Within HSE06+BSE, MgSn2S2Se in I4/mmm, tetragonal (lattice parameters set to MgPb2S2Se values) is found to have a median energy of the optical transitions of 2.970 eV.

Ag2AlBSe4 in I-4, tetragonal was studied in DFT-r2SCAN, where its transverse speed of sound in a polycrystal equals 1.816 km/s and its elastic Debye temperature equals 218.4 K.

Within PET-OMat-S (machine-learned potential), Ba4Hg in I4/m, tetragonal (lattice parameters set to Ba4Zn values) is found to have a lowest optical phonon at the zone centre (negative if imaginary) of 40.79 cm⁻¹.

Within DFT-r2SCAN, Zr3Co in Cmcm, orthorhombic is found to have a lattice constant a of 3.239 Å, a lattice constant b of 10.77 Å, a lattice constant c of 9.070 Å, a density of 6.982 g/cm³, a mean distance to the nearest neighbour of 2.579 Å and a shortest distance from Co to its first shell of neighbours of 2.567 Å. When it is measured, a = 3.27, b = 10.84, c = 8.95 Å (diffraction, on the paper's own axes) and the density is 7.07 g/cm³ (PuBr3 (BRe3) type).

molybdenum diarsenide in P6_3/mmc, hexagonal was studied in PBEsol+DMFT, where its largest lasting moment of a d shell in the paramagnet equals 0.030 μB, its largest instantaneous moment of a d shell equals 1.751 μB and its mass enhancement of the quasiparticles equals 1.085.

CuIn5S4Se4 in P-42m, tetragonal was studied in DFT-r2SCAN, where its energy of formation equals -0.68 eV/atom.

Within DFT-PBEsol, δ′-niobium nitride in P6_3/mmc, hexagonal (biaxial ε∥ = -0.5%, (11-20) plane) is found to have a calculated band gap of 0.00 eV. Experimentally, unstrained NbN (Fm-3m) has a band gap of 0 eV (a metal, no gap).

Ag2HgGeS3Se in Cm, monoclinic was studied in DFT (LDA), where its energy of formation equals -0.28 eV/atom.

trirutile zinc tantalate (+3% [001] uniaxial strain) was studied in DFT-PBEsol, where its energy relative to the unstrained cell equals 8.151 meV/atom and its uniaxial stress, positive in tension equals 7.538 GPa.

Within DFT-r2SCAN, Ga2AlBP4 in P-42m, tetragonal (lattice parameters set to Ga2AlBAs4 values) is found to have a lowest optical phonon at the zone centre (negative if imaginary) of 118.7 cm⁻¹.

Fr2CsBiH2F4 in I4/mmm, tetragonal was studied in DFT-r2SCAN, where its volume equals 25.9 Å³/atom.

Within PBEsol+DMFT, Ta5Pd in P4/mmm is found to have a largest lasting moment of a d shell in the paramagnet of 0.034 μB, a largest instantaneous moment of a d shell of 0.858 μB and a mass enhancement of the quasiparticles of 1.005.

Within DFT-PBEsol, TaPdNi2Ge2 in P4mm, tetragonal (remark: without LO-TO splitting) is found to have a top optical phonon of 286 cm-1.

Within GFN1-xTB (tight binding), In5P4Sb in I-4m2, tetragonal (biaxial ε∥ = -2%, (001) plane) is found to have an energy relative to the unstrained cell of 5.005 meV/atom and a mean in-plane stress, positive in tension of -1.423 GPa.

KInO2 in P6_3/mmc, hexagonal was studied in DFT (LDA), where its shear modulus (Hill average) equals 54.86 GPa, its Young's modulus (Hill average) equals 140.7 GPa, its elastic constant C11 equals 204.3 GPa, its elastic constant C12 equals 82.38 GPa and its elastic constant C13 equals 54.90 GPa.

Within r2SCAN+rVV10, LaPt4Zn2 in I4/mmm, tetragonal (lattice parameters set to LaNi4Zn2 values) is found to have a density of states within about 0.2 eV of the Fermi level of 0.411 states/eV per atom.